First-principles data

DFT-r2SCAN run on rock-salt CaTe (space group Fm-3m, no. 225), uniaxial strain ∥ [001]: -1% finished: volume = 32.4 Å3/atom [experiment: unstrained CaTe (Fm-3m): volume = 31.93 Å³/atom (diffraction)]
r²SCAN+D3(BJ)-ATM run on tantalum iridium oxide TaIrO4 (space group P21/c, no. 14), P = 15 GPa finished: volume = 9.8 Å3/atom